DFT results

Experiment gives Cr3S4 (C2/m) at ambient pressure a volume of 15.71 Å³/atom (diffraction). Within mBEEF, Cr3S4 (R-3) (at 2 GPa) is found to have an average volume per atom of 16 Å³ per atom.
double perovskite Ba2ZnMoO6 was studied in DFT-PBEsol, where its average volume per atom equals 13 Å³ per atom.
TaMnIr2 (Pmmm) was studied in DFT-PBEsol (remark: not the ground state), where its average volume per atom equals 14 Å³ per atom.
Bi2TeO6 (Aea2) (-0.75% biaxial strain in the (001) plane) was studied in SevenNet-l3i5 (machine-learned potential), where its average volume per atom equals 14 Å³ per atom.
HgIn2O4 (Fd-3m) was studied in DFT-PBEsol, where its average volume per atom equals 14 Å³ per atom.
NaInSb (P1) was studied in PET-OMAD-S (machine-learned potential), where its average volume per atom equals 30 Å³ per atom.
W3GaC2 (P63/mmc) was studied in OFR2, where its average volume per atom equals 12 Å³ per atom.
Within DFT (r2SCAN), Rb2Cu2STe (Amm2) is found to have an average volume per atom of 34 Å³ per atom.
CuInSn (P4mm) was studied in optB88-vdW, where its average volume per atom equals 22 Å³ per atom.
SnTeS4 (P1) was studied in r2SCAN+D3(BJ), where its average volume per atom equals 24 Å³ per atom.
CsInCl3 (R-3) was studied in DFT-PBEsol, where its average volume per atom equals 32 Å³ per atom.
Cd4BeS5 (I-4m2) was studied in DFT-PBEsol, where its average volume per atom equals 22 Å³ per atom.